Calculated properties

γ-Zn3P2O8, +3% [001]/[010] shear strain; GGA-PBEsol; calculated Eg (direct) 3.672 eV
Ga1 O3 Sc1 (#194); SevenNet-l3i5 (machine-learned potential); formation enthalpy -2.69 eV/atom
Hg1 Mg2 Se1 Te2 (#156), (0001) plane strained biaxially by +2.4%; PBE+D3(BJ); calculated bandgap 0.63 eV
Ti5V3Si8 (Cmmm); rSCAN; density of states N(E) averaged over approximately EF ± 0.4 eV 0.621 states/eV per atom
SiGe2N4 (P21/m); GGA-PBEsol; lattice parameter a 7.913 Å; b-axis length 3.035 Å; lattice parameter c 7.944 Å; mass density 4.588 g/cm³; nearest-neighbor distance averaged over all atoms 1.784 Å; β angle of the conventional unit cell 119.5 degrees
Ge3 Se4 Sn1 (#6), +2% uniaxial deformation along [100]; rev-vdW-DF2 (remark: doubtful); electron band mass 0.38 mₑ
calcium hydride bromide (#129); SevenNet-l3i5+D3(BJ) (machine-learned potential); wavenumber of the lowest-lying optical phonon at the Brillouin zone centre (negative if imaginary) 80.71 cm-1
α-zirconium, (10-10) plane strained biaxially by +1.5%; GGA-PBE (remark: without LO-TO splitting); highest phonon wavenumber at q = 0 (without LO–TO splitting) 138 cm-1
O3-type sodium chromium oxide, -3% uniaxial deformation along [1-100]; LDA (remark: not the ground state); highest spin moment of any atom 2.989 μ_B; E_strain 7.998 meV atom⁻¹; stress along the uniaxial loading direction (positive for tension) -8.737 GPa
Ba2 O6 Ti1 Zr1 (#225), -0.5% uniaxial deformation along [110]; LDA (remark: doubtful); hole effective mass (harmonic mean over directions) 1.158 mₑ
hexagonal-diamond germanium; GGA-PBEsol; lattice parameter a 4.006 Å; lattice parameter c 6.607 Å; mass density 5.253 g/cm³; nearest-neighbor distance averaged over all atoms 2.458 Å; minimum first-shell coordination distance d_min of Ge 2.458 Å; maximum first-shell Ge–neighbour separation r_max 2.473 Å; vs experiment: Ge (P63/mmc): a = 3.986, c = 6.577 Å (nanostructure, synchrotron X-ray diffraction); Ge (phase not stated): density = 5.331 g/cm³ (single crystal, 173 K)
Co1 Ir2 Ni1 Si4 (#6); GGA-PBEsol; density of states N(E) averaged over approximately EF ± 0.2 eV 0.303 states/eV per atom
AuAgSn2 (P3m1); PET-OMat-S (machine-learned potential); volume per atom 24.0 Å^3/atom
Al2 In1 O6 Sc1 (#146); GGA-PBEsol; compression modulus 205 GPa
wurtzite aluminium antimonide, (0001) plane strained biaxially by +1.6%; GGA-PBEsol; E_strain 5.366 meV atom⁻¹; avg. in-plane stress (+ = tension) 1.819 GPa
Al1 Cu2 In1 O4 (#12), -1% uniaxial deformation along [100]; SevenNet-0+D3(BJ) (machine-learned potential); volume per atom 11.9 Å^3/atom
C2 Ge2 Pb1 Si3 (#8), (001) plane strained biaxially by -0.5%; GGA-PBEsol; calculated bandgap 0.00 eV
yttrium dialuminide (#227); MACE-MPA-0 (machine-learned potential); compression modulus 71 GPa; vs experiment: bulk modulus = 80 GPa
cubic lead(II) zirconate, initialized in Pm-3m symmetry; HSE06@PBE; calculated bandgap 3.48 eV
N4 P1 Sc5 (#12), -1.5% uniaxial deformation along [010]; PET-OMAD-S (machine-learned potential); volume per atom 12.4 Å^3/atom
Hf1 N4 Si2 (#6), -2% uniaxial deformation along [010]; PET-OMat-S (machine-learned potential); E_strain 5.021 meV atom⁻¹; stress along the uniaxial loading direction (positive for tension) -6.842 GPa
InAl2P3 (P3m1); r²SCAN; calculated bandgap 1.63 eV
Y6ScAlN8 (C2/m), -1% uniaxial strain along [001]; GGA-PBEsol; maximum first-shell Al–neighbour separation r_max 2.261 Å; mean ε_trans 0.240 %
Al1 C2 Cr4 Sn1 (#187), biaxially strained by +2.4% in the (0001) plane, cell otherwise fixed; revTPSS (remark: doubtful); density of states N(E) averaged over approximately EF ± 0.2 eV 0.841 states/eV per atom; spin polarization ratio near the Fermi energy 25.32 %; highest spin moment of any atom 1.409 μ_B
Bi1 Fe1 P1 (#14); GGA-PBE; calculated E_CBM − E_VBM over the mesh k-points only (may exceed the true Eg, taken as 0 if below 0.1 eV) 0.00 eV
Ba2 Ca1 O6 Os1 (#225); revPBE; density of states N(E) averaged over approximately EF ± 0.2 eV 0.468 states/eV per atom; spin polarization ratio near the Fermi energy 90.05 %; highest spin moment of any atom 1.028 μ_B
Hf1 O4 Sn1 (#65); LDA (remark: without LO-TO splitting); highest phonon wavenumber at q = 0 (without LO–TO splitting) 785 cm-1
β-molybdenum digermanide, biaxially strained by +1% in the (001) plane, cell otherwise fixed; PET-MAD-S 1.6 (machine-learned potential); E_strain 3.740 meV atom⁻¹; avg. in-plane stress (+ = tension) 3.922 GPa
Ag1 Al1 (#59), (010) plane strained biaxially by +1.2%; r²SCAN; calculated bandgap 0.00 eV
Ga2 In2 S1 Se1 Te2, 2D sheet; HSE06+D3(BJ); calculated bandgap 2.31 eV
Bi1 Mg1 (#187), (0001) plane strained biaxially by -1%; PET-OMAD-S (machine-learned potential); volume per atom 26.6 Å^3/atom
SnGe3 (P3m1), +4.5% shear strain between [1-100] and [11-20]; GGA-PBEsol; nearest-neighbor distance averaged over all atoms 2.516 Å; minimum first-shell coordination distance d_min of Sn 2.586 Å; maximum first-shell Sn–neighbour separation r_max 2.662 Å